Experiment gives SiO2 (C2/c) a volume of 11.38 Å³/atom (diffraction). coesite (SiO2) [C2/c, No. 15] was studied in PBEsol, where its volume equals 11.6 Å³ per atom.

Measurements on ZnGeAs2 (I-42d) find a volume of 22.40 Å³/atom (diffraction). Within SevenNet-0 (machine-learned potential), ZnGeAs2 [P-4m2, No. 115] is found to have a volume of 23.6 Å³ per atom.

MoSTe [R3m, No. 160] was studied in r²SCAN+rVV10, where its volume equals 21.4 Å³ per atom.

Within PET-OMAD-S (machine-learned potential), HgBa2Ca2Zn3O8 [P4/mmm] is found to have a volume of 15.0 Å³ per atom.

antiperovskite MgCNi3 was studied in PBEsol, where its volume equals 10.7 Å³ per atom.

zinc-blende GaSb [F-43m] was studied in LDA, where its volume equals 27.6 Å³ per atom.

KLiBi2O6 [R32] was studied in PET-OMAD-S (machine-learned potential), where its volume equals 13.6 Å³ per atom.

Within PBE, Mo7W [Im-3m] is found to have a volume of 15.8 Å³ per atom.

In experiments on Ba3SrNb2O9 (P63/mmc), the volume is 16.33 Å³/atom (diffraction). Ba3SrNb2O9 [P63/mmc] was studied in r2SCAN, where its volume equals 16.6 Å³ per atom.

SnCrO2F2 [C2/c, No. 15] was studied in PBE+U, where its volume equals 14.4 Å³ per atom.

Within PBEsol, potassium titanium hafnium oxide (KTiHf2O6) [Amm2, No. 38] is found to have a volume of 13.5 Å³ per atom.

Within EAM (force field), Co2Ni3Cu2 intermetallic [Cm, No. 8] (+0.8% [001] uniaxial strain) is found to have a volume of 11.2 Å³ per atom.

HfGeSi2S8 [P3m1, No. 156] was studied in MACE-MPA-0 (machine-learned potential), where its volume equals 43.2 Å³ per atom.

Within RPBE, ZrSi2O6 [C222, No. 21] is found to have a volume of 17.7 Å³ per atom.

Within Tersoff (force field), ordered Ge0.875Si0.125 [P3m1, No. 156] (biaxial ε∥ = +3%, (0001) plane) is found to have a volume of 23.4 Å³ per atom.

When unstrained AgO (I41/a) is measured, the volume is 13.31 Å³/atom (diffraction). AgO [I41/a] (-1.5% biaxial strain in the (100) plane) was studied in PET-OMAD-S+D3(BJ) (machine-learned potential), where its volume equals 12.6 Å³ per atom.

In experiments on Ba2Mn2Sb2O (P63/mmc), the volume is 27.50 Å³/atom (diffraction). Within r2SCAN, Ba2Mn2Sb2O [P63/mmc, No. 194] (remark: not the ground state) is found to have a volume of 27.9 Å³ per atom.

Within PBE+U, cadmium iron aluminum oxide (CdFe2Al2O7) [C2/c, No. 15] is found to have a volume of 13.5 Å³ per atom.

YZnIn intermetallic [Imma, No. 74] (+1.5% [010] uniaxial strain) was studied in CHGNet 0.3.0 (machine-learned potential), where its volume equals 22.5 Å³ per atom.

CoCu2 intermetallic [Fm-3m, No. 225] was studied in SevenNet-0 (machine-learned potential), where its volume equals 14.7 Å³ per atom.

ordered Si0.5Ge0.5 [P3m1, No. 156] was studied in PET-OMat-S (machine-learned potential), where its volume equals 22.0 Å³ per atom.

FePt2Co intermetallic [P4/mmm, No. 123] was studied in EAM (force field), where its volume equals 12.9 Å³ per atom.

ordered Sc0.5Ga0.5N [P3m1, No. 156] (biaxial ε∥ = +2%, (11-20) plane) was studied in PBE, where its volume equals 13.5 Å³ per atom.

In experiments on ZrOs (Pm-3m), the volume is 17.37 Å³/atom (diffraction). B2 ZrOs was studied in rSCAN, where its volume equals 17.5 Å³ per atom.